First-principles data

GW (G0W0@PBE) predicts that MgZnO2 [P-4m2] (-3% biaxial strain in the (001) plane) has a calculated Eg^dir of 3.865 eV. As measured, MgZnO2 (alloy, P63mc) has a band gap of 4.5 eV (film).

HSE06 gives rhombohedral LaCr2BO6 [R32, rhombohedral] a calculated Eg^dir of 3.987 eV and a maximum site-projected spin moment of 2.805 Bohr magnetons.